Computed values

Within r2SCAN, MnFe₆P₄ (P6̄m2) is found to have a mean Bader charge on manganese atoms of 0.95 e, a mean Bader charge on iron atoms of 0.38 e and a mean Bader charge on phosphorus atoms of -0.81 e.
Within r2SCAN, Gd₃BiO₄Cl₄ (Amm2) is found to have a magnitude of the spin contribution to the gadolinium magnetic moment in the presence of SOC of 6.83 Bohr magnetons and a total spin magnetic moment with spin-orbit coupling of 6.97 μB per formula unit.
Ti₃Zn₃C (Fd3̄m) was studied in r2SCAN, where its Ti 3d partial density of states at the Fermi level per eV per Ti atom equals 1.00, its Zn 3d partial density of states at the Fermi level per eV per Zn atom equals 0.014 and its C 2p partial density of states at the Fermi level per eV per C atom equals 0.056.
CsP₅ (Pmc2₁) was studied in r²SCAN+rVV10, where its elastic constant C11 equals 119 GPa, its elastic constant C12 equals 8.5 GPa, its elastic constant C13 equals 3.2 GPa, its elastic constant C22 equals 39.6 GPa, its elastic constant C23 equals 12.2 GPa and its elastic constant C33 equals 41.3 GPa.
Mn₃(SeO₃)₃·H₂O (P1̄) was studied in r²SCAN+U, where its minimum H–O interatomic distance equals 0.97 Å, its minimum Se–O interatomic distance equals 1.67 Å and its minimum Mn–O interatomic distance equals 2.07 Å.
Co₆ZnAl₅ (Cmmm) was studied in r2SCAN, where its mean Bader charge on cobalt atoms equals -1.72 e, its mean Bader charge on zinc atoms equals 0.14 e and its mean Bader charge on aluminum atoms equals 2.03 e.
As measured, Ba2YCu4O8 (Cmmm) has a Debye temperature of 550 K (298 K, calorimetric, effective value from heat capacity at room temperature). Y-124 (Y-124) was studied in r2SCAN, where its bulk/shear modulus ratio equals 2.35, its longitudinal sound velocity equals 5.49 km s⁻¹, its shear sound velocity equals 2.86 km s⁻¹, its vm equals 3.20 km s⁻¹, its characteristic Debye temperature Θ equals 401 K and its minimal lattice thermal conductivity (k_min) equals 1.1 W/(m K).
Within r2SCAN, IrIn₆Ge₂ (P6̄2m) is found to have a V/N of 22 Å^3/atom.
Within r2SCAN, La₆MgGe₂S₁₄ (P3) is found to have a mean Bader atomic volume of lanthanum of 20.8 Å³, a mean Bader atomic volume of magnesium of 5.7 Å³, a mean Bader atomic volume of germanium of 12.1 Å³ and a mean Bader atomic volume of sulfur of 28.1 Å³.
Within r²SCAN+rVV10, C₁₇H₁₀F₆N₂NiOS₂ (P1̄) is found to have a mean Bader atomic volume of nitrogen of 14.6 Å³, a mean Bader atomic volume of hydrogen of 5.7 Å³, a mean Bader atomic volume of nickel of 14.0 Å³, a mean Bader atomic volume of carbon of 9.4 Å³, a mean Bader atomic volume of oxygen of 16.9 Å³ and a mean Bader atomic volume of sulfur of 26.4 Å³.
MnPd₂Ag (P4/mmm) was studied in r2SCAN, where its net spin moment equals 1.1 μB/atom.
BaMg2ZnIn (I4mm) was studied in r2SCAN, where its width of the hyperbolic region equals 0.00 eV and its absorptive part ε2 of the interband dielectric function averaged from 800 to 2500 nm equals 28.
BeCl2·4H2O (P21/c) was studied in r²SCAN+rVV10, where its mean Bader charge on beryllium atoms equals 1.77 e, its mean Bader charge on oxygen atoms equals -1.35 e, its mean Bader charge on hydrogen atoms equals 0.64 e and its mean Bader charge on chlorine atoms equals -0.73 e.
Within r2SCAN, BaRuGe₂ (P2₁/m) is found to have an electron occupation of the 4p subshell per germanium atom of 3.0 and a mean energy of the filled germanium 4p states measured from the Fermi level of -2.60 eV.
Within r2SCAN, Mg3In4Sn4 (C2/m) is found to have an imaginary part of the interband dielectric function at 3 eV of 8.3 and an imaginary part of the interband dielectric function at 5 eV of 2.4.
Within r2SCAN, Sc₂IrCuIn₄ (Amm2) is found to have a minimum Cu–In interatomic distance of 2.67 Å, a minimum Ir–In interatomic distance of 2.70 Å, a minimum Sc–Cu interatomic distance of 2.90 Å and a minimum Sc–Ir interatomic distance of 2.96 Å.
AgIn₂AsSe₂ (I4̄m2) was studied in r²SCAN+rVV10, where its elastic constant C11 equals 86.0 GPa, its elastic constant C12 equals 31.3 GPa, its elastic constant C13 equals 47.8 GPa, its elastic constant C33 equals 70.8 GPa, its elastic constant C44 equals 18.8 GPa and its elastic constant C66 equals 10.0 GPa.
Hf₄PtZn₃ (Pmm2) was studied in r2SCAN, where its dNN(Zn–Zn) equals 2.58 Å, its minimum Pt–Zn interatomic distance equals 2.65 Å, its minimum Hf–Pt interatomic distance equals 2.75 Å and its minimum Hf–Zn interatomic distance equals 2.76 Å.
Within r2SCAN, Sn₈O₅(PO₄)₂ (C2/m) is found to have an elastic constant C44 of 23.0 GPa, an elastic constant C55 of 35.1 GPa, an elastic constant C66 of 29.7 GPa, an elastic constant C15 of -0.3 GPa, an elastic constant C25 of -0.9 GPa and an elastic constant C35 of -12.1 GPa.
ScTeBr (Pmmn) was studied in r²SCAN+rVV10 shifted to the HSE06 gap, where its static index of refraction (electronic only) equals 2.67, its electronic dielectric constant equals 7.13, its n(589 nm) equals 3.07, its zero-frequency electronic birefringence Δn(0) equals 0.457, its Δn(589 nm) equals 0.707 and its threshold energy for direct absorption of 1 per micrometer equals 1.79 eV.
Within r2SCAN, SrMgGe₂O₆ (C2/c) is found to have a formation energy from the elements of -2.3 eV/atom.
RuMo2Te4 (P1) was studied in r²SCAN+rVV10, where its bulk/shear modulus ratio equals 1.82, its longitudinal sound velocity equals 3.24 km s⁻¹, its shear sound velocity equals 1.82 km s⁻¹, its vm equals 2.03 km s⁻¹, its characteristic Debye temperature Θ equals 206 K and its minimal lattice thermal conductivity (k_min) equals 0.45 W/(m K).
Ta4Ir5In (Pmmm) was studied in r2SCAN, where its imaginary part of the interband dielectric function at 3 eV equals 22 and its imaginary part of the interband dielectric function at 5 eV equals 13.
Mn₂Ni₄GaAl (P4/mmm) was studied in r2SCAN, where its volume-normalized absorption cross section of a small nanosphere in water (400–700 nm) equals 21 μm²/μm³ and its volume-normalized absorption cross section of a small nanosphere in water (700–1350 nm) equals 7.9 μm²/μm³.
C₂₀H₂₀CuN₁₀O₈ (P1̄) was studied in r²SCAN+rVV10, where its hole band mass in a direction inclined at 6° to [001] equals 11 mₑ and its effective hole mass along a direction tilted 7° from the normal to the b–c plane equals 21 mₑ.
Within r²SCAN+rVV10, Ag₃AuTe₂ (P1̄) is found to have an elastic constant C44 of 10.1 GPa, an elastic constant C55 of 13.1 GPa, an elastic constant C66 of 31.0 GPa, an elastic constant C14 of -0.5 GPa, an elastic constant C15 of 1.9 GPa and an elastic constant C16 of 1.4 GPa.
In experiments on MnWO4 (P2/c), the volume is 11.58 Å³/atom (diffraction). manganese tungsten oxide (I4̄m2) was studied in r²SCAN+U, where its V/N equals 13 Å^3/atom.
Ti3CNS (P-3m1) was studied in r2SCAN, where its width of the hyperbolic region equals 0.00 eV and its absorptive part ε2 of the interband dielectric function averaged from 800 to 2500 nm equals 49.
Ba₄GdPt₃O₁₂ (C2/m) was studied in r2SCAN, where its computed band gap with SOC equals 0.00 eV.
Sr₂SeCl₂ (R3̄m) was studied in HSE06, where its computed minimum direct band gap equals 4.74 eV, its computed band gap with SOC equals 4.32 eV and its computed spin-orbit-corrected direct band-gap energy equals 4.61 eV.
Within r²SCAN+U, BiMnO4 (I41/a) is found to have a magnitude of the spin contribution to the manganese magnetic moment in the presence of SOC of 1.59 Bohr magnetons.
Zr2Cr3Ru (Cmcm) was studied in r2SCAN, where its V/N equals 16 Å^3/atom.